Calculations on rhombohedral Sb2Te3 with optB88-vdW yield a formation energy of -0.11 eV per atom. In experiments on it, the formation enthalpy is -56.5 kJ/mol (rhombohedral, 298 K).

With PBE0, we obtain for bixbyite-type S3Tm2 (remark: 4f levels left out) a calculated least direct gap of 3.90 eV.

Calculations on S3Zr (P2_1/m) with B3LYP (remark: it relaxed far from the starting structure; the highest polar mode's) yield a TO phonon at Γ of 535 cm⁻¹.

With r2SCAN, corrected for spin-orbit coupling, we obtain for HI3O9Sr (P2_1/c) a calculated least direct gap of 3.64 eV.

Calculations on Ba4Cu3Ge20 (Pm-3n) with LAK yield a volume of 23.9 Å³ per atom. As measured, it has a volume of 22.53 Å³/atom (diffraction).

With BLYP, Reuss's bound, as under hydrostatic pressure, we obtain for hexagonal close-packed Tl a bulk modulus of 17 GPa. When it is measured, the bulk modulus is 35.9 GPa (298 K, isothermal).

Calculations on Bi2Cl8Hg3S2 (C2/m) (structure from r2SCAN with the rVV10 vdW correction) with G0W0 from r2SCAN yield a calculated band gap of 4.61 eV. Measurements on it find a band gap of 3.26 eV (optical measurement).

With BLYP, we obtain for Ag2Cs2S4Ti (P4_2/mcm) a lattice constant a of 6.286 Å and a lattice constant c of 14.388 Å. In experiments on Ag2Cs2S4Ti (P42/mcm), a = 6.024, c = 13.566 Å (153 K, X-ray diffraction).

Calculations on AgTe2Tl (I-4m2) with r2SCANh yield a formation energy of -0.04 eV per atom. In the lab, it shows a formation enthalpy of -62.1 kJ/mol (298 K, EMF).

With revPBE+D3, we obtain for Nd10OSe14 (I41/acd) a lattice constant a of 15.509 Å and a lattice constant c of 20.517 Å. When it is measured, a = 15.598, c = 20.629 Å (293 K, diffraction).

Calculations on ZrSiO4 (I41/amd) (on the r2SCAN structure) with B3LYP yield a calculated band gap of 6.74 eV. Experiment gives ZrSiO4 (I41/amd) a band gap of 6.5 eV (body-centred tetragonal, approximate experimental value).

Calculations on O6RbTe2Y (Pnma) (at the r2SCAN geometry) with PBE0 yield a calculated least direct gap of 5.03 eV.

With PBE, we obtain for Au2Nb (P6/mmm) a formation energy of -0.15 eV per atom.

Calculations on double hexagonal close-packed La with r2SCAN+rVV10 yield a cohesive energy of 4.23 eV per atom. When it is measured, the cohesive energy is 423 kJ/mol, or 4.38 eV per atom (enthalpy of atomization).

Calculations on thiospinel Cr2FeS4 with vdW-DF3-opt2 yield a spin moment of Fe of 2.81 μB and a spin moment of Cr of 2.49 μB. In the lab, it shows an ordered moment of 4.2 μB (powder, for Fe, neutron diffraction) and an ordered moment of 2.9 μB (for Cr, at 4.2 K, by neutron diffraction, on a powder).

With r2SCANh, we obtain for montebrasite (AlHLiO5P) (remark: of the electrons alone, at long wavelengths) a refractive index of 1.61 and a birefringence of 0.0283. Experiment gives it a refractive index of 1.648 (at 589 nm, greatest principal value).

With r2SCAN, we obtain for B20 CoSi an elastic constant C33 of 418 GPa, an elastic constant C44 of 135 GPa and an elastic constant C66 of 135 GPa. In experiments on it, the C44 is 115.9 GPa (single crystal, 300 K).

Calculations on BaMn2P2 (I4/mmm) with revPBE yield an elastic constant C33 of 83.2 GPa, an elastic constant C44 of 28.6 GPa and an elastic constant C66 of 41.9 GPa.

With PBE0, we obtain for orthorhombic CoP a spin moment of Co of 0.38 μB.

With BLYP, we obtain for B1 BaSe a calculated least direct gap of 2.40 eV. As measured, BaSe (Fm-3m) has a smallest direct gap of 3.66 eV (NaCl type, single crystal, 2 K, direct gap at X point).

Calculations on omeiite (OsAs2) (Pnnm) with HSE06 yield a formation energy of -0.37 eV per atom.

With optB86b-vdW, we obtain for monoclinic BiMnO3 (C2/c) a magnetic moment of 0.80 μB per atom. Experiment gives it a saturation moment per atom of 0.72 μB (monoclinic perovskite).

Calculations on mullite-type BiMn2O5 with PBE yield a spin moment of Mn of 3.00 μB.

Calculations on zinc-blende TeZn with SCAN yield an elastic constant C33 of 71.6 GPa, an elastic constant C44 of 33.5 GPa and an elastic constant C66 of 33.5 GPa. As measured, it has a C44 of 31.15 GPa (cubic, single crystal, 298 K, constant E).

Calculations on tetragonal F2Zn with PBE+D3 (remark: without LO-TO splitting) yield a highest zone-center phonon of 496 cm⁻¹. When it is measured, the highest zone-centre phonon is 522 cm⁻¹ (rutile, single crystal, B2g mode).

Calculations on GdRh2 (Fd-3m) with optB86b-vdW yield a volume of 17.7 Å³ per atom.

With RPBE, we obtain for FePS3 (C2/m) a spin moment of Fe of 3.33 μB. Experiment gives FePS3 (C2/m) an ordered moment of 4.52 μB (monoclinic layered, single crystal, for Fe, 2 K, single-crystal neutron diffraction).

With LDA, we obtain for CrSb2 (Pnnm) a formation energy of 0.12 eV per atom.

With B3LYP, we obtain for rock-salt LaS (Fm-3m) (remark: the same as its TO mode, since it is a metal in this method) a LO phonon at Γ of 246 cm⁻¹.

Calculations on tetragonal Na3S4Sb (P-42_1c) with HSEsol yield a lattice constant a of 7.080 Å and a lattice constant c of 7.233 Å. As measured, it has a = 7.163, c = 7.295 Å (tetragonal, synchrotron powder XRD).

Calculations on FeSiO3 (Pbca) with B3LYP yield a formation energy of -2.47 eV per atom. Experiment gives it a formation enthalpy of -2390.4 kJ/mol for Fe2Si2O6, or -2.4775 eV/atom (ferrosilite, 298 K).

Calculations on scheelite GeO4Zr with PET-MAD, Reuss's bound at 300 K, on a structure that the potential relaxed and DFT didn't yield a bulk modulus of 210 GPa. Experiment gives GeO4Zr (I41/a) a bulk modulus of 238 GPa.